Calculated properties

PbMgSe2 [No. 59] by HSE12s => calculated E_gap 1.53 eV
NbPt2SSe5 [No. 156] by r2SCAN+rVV10 => calculated density 7.746 g/cc, average nearest-neighbor distance 2.521 Å, unit-cell edge length a 3.621 Å, unit cell dimension c 17.18 Å, mean bond length between the Nb site and its 6 nearest neighbours 2.627 Å
Mg3Hg2Se2Te3 [No. 44] by r2SCAN meta-GGA => lowest Γ-point phonon frequency excluding acoustic modes (imaginary reported as negative) 17.46 cm^-1
PtN2O2 [No. 166] by r2SCAN+D3(BJ) => electron band mass 2.96 m0
LuBiO4 [P21/c], -1% uniaxial strain along [001] by HSE06 hybrid DFT => distance from bismuth to the furthest atom in its first coordination sphere 2.114 Å
BaPdSb2 [No. 63] by HSE06 hybrid DFT => volume per atom 28.1 Å3/atom
LaPtIn4Ga2 [No. 123], biaxial ε∥ = +3%, (001) plane by PET-OMat-S (machine-learned potential) => volume per atom 24.2 Å3/atom
MgTaRu2 [No. 225] by DFT (PBEsol) => formation energy -0.29 eV atom⁻¹
GaAl4As5 [I-4m2] by PET-OMAD-S (machine-learned potential) => GH 36.65 GPa, VRH Young's modulus 92.89 GPa, Poisson's ratio (Voigt–Reuss–Hill average) 0.267, HV (empirical estimate) 5.534 GPa, polycrystalline longitudinal sound velocity 5.364 km s⁻¹, polycrystalline shear wave velocity 3.023 km s⁻¹
Zn2In2As2SeS [No. 6], shear strain of +1.12% between the [100] and [010] directions by PBE0 => calculated direct band gap 1.531 eV, median ħω of optical transitions 5.841 eV
Ti4S6SeTe [No. 156] by rev-vdW-DF2 => volume per atom 20.1 Å3/atom
TaO [No. 119] by r2SCAN meta-GGA (remark: doubtful) => unit-cell edge length a 2.799 Å, unit cell dimension c 6.441 Å
Bi2Ge2O7 [No. 227] by HSE06 hybrid DFT => electron band mass 0.54 m0
Sc2Sb [No. 129] by DFT-LDA => density of electronic states g(E) within roughly 0.2 eV on either side of the Fermi level 0.922 states/eV per atom
HgZnTe2 [No. 186] by WC => formation energy -0.26 eV atom⁻¹
Mg2GeSiP4 [No. 82] by PET-OMat-S (machine-learned potential) => elastic stiffness constant C44 47.35 GPa, Poisson's ratio (Voigt–Reuss–Hill average) 0.289, polycrystalline longitudinal sound velocity 6.528 km s⁻¹, polycrystalline shear wave velocity 3.555 km s⁻¹, θD^el 422.1 K
SrAu2ZnSn [C2] by DFT (PBEsol) => formation energy -0.51 eV atom⁻¹
VSn4S10 [No. 164] by r2SCAN+rVV10 => density of electronic states g(E) within roughly 0.4 eV on either side of the Fermi level 0.192 states/eV per atom, near-EF spin polarization 87.36 %, maximum site-projected spin moment 1.494 μ_B
CoPtAs [No. 216] by r2SCAN meta-GGA (remark: doubtful: the cells may be in different spin or electronic states, so their differences needn't come from the stated change) => elastic stiffness constant C11 189.3 GPa, elastic stiffness constant C12 116.0 GPa
Pt [No. 166] by vdW-DF-cx => volume per atom 15.3 Å3/atom [measured: Pt (Fm-3m): volume = 15.08 Å³/atom (diffraction)]
HfNb2P [No. 63] by DFT-LDA => calculated E_gap 0.00 eV
PdCu6Al7 [No. 10] by BEEF-vdW => formation energy -0.25 eV atom⁻¹
NbMo3S2Se6 [No. 187] by r2SCAN+D3(BJ) => volume per atom 20.2 Å3/atom
cubic ZrO2 [No. 225] by RPA@r2SCAN => energy difference ΔE with respect to the Pbcn phase 2.58 meV/atom